{"formula": "Sb4Se3S3", "sg": "P2/m", "case": "sheet, 1 layer", "xc": "optB88-vdW", "IP [eV]": 5.9}
{"formula": "(100) Co2GeSi surface", "sg": "P2_1", "case": "4.5 Å thick film", "xc": "DFT-LDA", "remark": "doubtful: it includes the strain energy of another functional's geometry", "surface energy σ [J/m^2]": 1.9}
{"formula": "FeScO3", "sg": "R32", "xc": "BLYP", "largest on-site spin moment [Bohr magnetons]": 3.634, "measured": "FeScO3 (R3c): ordered moment 3.71 μB (for Fe, 5 K, neutron powder diffraction)"}
{"formula": "BaSnF4", "sg": "P4/nmm", "case": "2D sheet, 1 layer thick", "xc": "HSE06@PBE", "EA [eV]": 1.2}
{"formula": "(100) NiAl5 surface", "sg": "C2/m", "case": "6.7 Å thick film", "xc": "GGA-PBEsol", "mean density of states in a window of roughly ±0.2 eV centred on E_F [states/eV per atom]": 0.481}
{"formula": "(010) Cu2ClBr surface", "sg": "Pmc2_1", "case": "19.8 Å thick film", "xc": "PBE+D3(BJ)", "calculated min. direct gap [eV]": 0.871}
{"formula": "GeSi11", "sg": "C2", "xc": "GGA-PBE", "calculated maximum bandgap in the neighbourhood of the Fermi energy [eV]": 0.616, "calculated gap between the highest occupied and lowest unoccupied levels [eV]": 0.616}
{"formula": "(010) GeSc2SeTe3 surface", "sg": "Imm2", "case": "14.5 Å thick film", "xc": "HSE", "calculated min. direct gap [eV]": 0.955}
{"formula": "SnHf3O8", "sg": "P3m1", "xc": "MS2", "remark": "doubtful: it includes the strain energy of another functional's geometry", "ΔE_f [eV/atom]": -2.9}
{"formula": "BaSrZrTiO6", "sg": "Pmmm", "xc": "GGA-PBE", "remark": "doubtful: it includes the strain energy of another functional's geometry", "alloy formation enthalpy from the P4/mmm parent compounds Ba2ZrTiO6 and Sr2ZrTiO6 [meV/atom]": 2.230}
{"formula": "(010) TiO2 surface", "sg": "Pnma", "case": "7.5 Å thick film", "xc": "revPBE", "EA [eV]": 4.3, "measured": "TiO2 (phase not stated): electron affinity 4 eV"}
{"formula": "CuBiOTe", "sg": "P4/nmm", "xc": "GGA-PBEsol", "remark": "doubtful", "mean density of states in a window of roughly ±0.2 eV centred on E_F [states/eV per atom]": 0.081}
{"formula": "YAl3N4", "sg": "Cm", "case": "C_N center (site 3 of 8), 6.25% C doping", "xc": "MS2", "net μ_spin per cell [Bohr magnetons]": 1, "largest on-site spin moment [Bohr magnetons]": 0.341}
{"formula": "CdHgZnTe3", "case": "(010)-oriented film, t_film ≈ 9 Å, surface ∥ parent {100}_tet, Se replacing the outermost Te", "xc": "RPBE", "EA [eV]": 4.4}
{"formula": "BPSO3", "sg": "P1", "xc": "MACE-MPA-0 (machine-learned potential)", "ΔE_f [eV/atom]": -1.8}
{"formula": "Sb2STe2", "sg": "P3m1", "xc": "HSEsol", "calculated gap between the highest occupied and lowest unoccupied levels [eV]": 0.102}